With r2SCAN meta-GGA, we obtain for a sheet of SiH in P-3m1 (2 layers) a calculated band gap of 2.37 eV.

Calculations on a thin (001)-oriented layer of hafnium zirconate (~8 Å slab cut parallel to the {101} planes of the tetragonal parent structure) with GGA-PBEsol yield an ionization energy of 6.37 eV.

Calculations on Hg substituting for In (3-fold site) in In2NAs in R3m (1 in 14) with GGA-PBEsol yield a substitution energy of 1.07 eV.

With r²SCAN+D3(BJ)-ATM, we obtain for a neutral Se vacancy (site 6 of 8) in Ga5Al3Se8 in P3m1 (48-atom cell, from the pure elements) (remark: doubtful: it includes the strain energy of another functional's geometry) a formation energy of 3.26 eV.

Calculations on Cs4I3Br in Im-3m with AM05 yield a volume of 46.4 Å³/atom.

Calculations on a 2D form of ZrHfSe4 in P21/m (1 ML) with PET-OMat-S+D3(BJ) (machine-learned potential) yield a cleavage energy of 0.43 J/m2.

With r²SCAN+rVV10, we obtain for a neutral S-on-Sb antisite in MnSbS3 in R-3 (30-atom cell) (remark: doubtful) a net spin moment of the cell of 0.250 μB and a largest spin moment on one atom of 3.217 μB.

Calculations on a (110) slab of rocksalt common salt in Fm-3m (slab thickness = 4.0 Å) with MS2 yield an electron affinity of 1.73 eV. When NaCl (rock salt, Fm-3m) is measured, the electron affinity is 0.5 eV (single crystal, from lowering of Na work function at Na colloids in NaCl, photoconductivity versus photoemission threshold).

With DFT-LDA, we obtain for the (11-20) surface of SrBi2O6 in P-31m (8.4 Å film) an electron affinity of 6.30 eV.

With PBE+D2, we obtain for a 2D form of 3R-molybdenum(IV) sulfide (2-layer-thick film) (remark: doubtful) an ionization energy of 5.34 eV. In the lab, MoS2 (2H monolayer, P63/mmc) shows an ionisation energy of 6.02 eV (monolayer, UPS).

Calculations on a (010) slab of tantalum(V) oxide in Pmmn (slab thickness = 19.7 Å) with GGA-PBE yield an ionization energy of 5.60 eV.

With MACE-MPA-0 (machine-learned potential), we obtain for GeSiO4 in P21 a volume of 15.9 Å³/atom.

With HSEsol, we obtain for a 2D form of BiSbSe3 in R3m (2-layer-thick film) a calculated smallest direct gap of 0.798 eV.

Calculations on SnGe2N4 in I-42d with r2SCAN meta-GGA yield a bulk modulus of 163 GPa.

With vdW-DF2, we obtain for N substituting for O (6-fold site) in Ba3SrNb2O9 in P-3m1 (1 in 18) (remark: doubtful: it includes the strain energy of another functional's geometry) a substitution energy of 4.86 eV.

With GGA-PBE, we obtain for GaInSb2 in P3m1 (remark: doubtful) a shear modulus (Hill average) of 22.53 GPa, a Young's modulus (Hill average) of 56.81 GPa, an elastic constant C11 of 71.22 GPa, an elastic constant C12 of 25.99 GPa, an elastic constant C13 of 18.74 GPa and an elastic constant C33 of 86.76 GPa.

Calculations on a (100) slab of BaSeS3 in P21/m (slab thickness = 21.7 Å) with PET-OMat-S (machine-learned potential) yield a surface energy of 0.22 J/m2.

With r2SCAN meta-GGA, we obtain for the neutral point defect V_Ti (next to 2 C and 4 N) in Ti3Hf3C2N4 in Cm (36-atom simulation cell) a density of states within about 0.4 eV of the Fermi level of 0.236 states/eV per atom.

Calculations on a (11-20) slab of AlGaO3 in R3c (slab thickness = 4.9 Å) with HSE06@PBE yield a calculated band gap of 3.52 eV. When AlGaO3 (alloy, R-3c) is measured, the band gap is 6.45 eV (film, XPS energy-loss onset).

Calculations on a (10-10) slab of Al5Mo in P6322 (slab thickness = 8.5 Å) with GGA-PBEsol yield a work function of 4.17 eV.

With MACE-MPA-0+D3(BJ) (machine-learned potential), we obtain for Li6AsPO8 in Pm a volume of 10.1 Å³/atom.

Calculations on BeZrB in P-6m2 with DFT-LDA yield a calculated band gap of 0.00 eV.

Calculations on the neutral point defect V_P (site 2 of 5) in Al2Ga3P5 in Cm (30-atom simulation cell) with GGA-PBEsol yield a mean outward shift of the defect site's first shell of neighbours of -0.235 Å and a largest shift of a host atom of 0.331 Å.

Calculations on the point defect N_C (next to 1 Si) in ZrSiC2 in R3m (+3.6% biaxial strain in the (0001) plane (indexed on the ordered cell), 1 in 14) with GGA-PBE (remark: doubtful: it includes the strain energy of another functional's geometry) yield a substitution energy of -2.12 eV.

Calculations on a (001) slab of rocksalt caesium chloride in Fm-3m (slab thickness = 3.4 Å) with GGA-PBEsol yield a mean distance to the nearest neighbour of 3.442 Å, a distance between the film's outermost nuclei of 0.000 Å and a shortest distance between two atoms of 3.442 Å.

With r2SCAN meta-GGA, we obtain for a neutral Pt vacancy in half-Heusler TiPtGe in F-43m (24-atom cell, from the pure elements) (remark: doubtful: it includes the strain energy of another functional's geometry) a formation energy of 3.75 eV.

With PBE+D3(BJ), we obtain for GaIn2Se3 in Cm a mean electron effective mass of 0.07 m_e.

Calculations on LiAg3 in I4/mmm with DFT-LDA yield a volume of 15.3 Å³/atom.

Calculations on the (11-20) surface of PdPtTe2 in R3m (6.0 Å film) with GGA-PBEsol yield a density of states within about 0.2 eV of the Fermi level of 0.521 states/eV per atom.

With GGA-PBE, we obtain for the neutral point defect V_O (site 1 of 3) in Sn3GeO8 in Immm (24-atom simulation cell) a mean outward shift of the defect site's first shell of neighbours of -0.016 Å and a largest shift of a host atom of 0.576 Å.

Calculations on phenacite-type trigermanium tetranitride with HSE06@PBE yield a calculated band gap of 3.64 eV.

With GGA-PBEsol, we obtain for a (001) slab of perovskite lanthanum scandium oxide (slab thickness = 11.3 Å) a surface energy of 1.22 J/m2.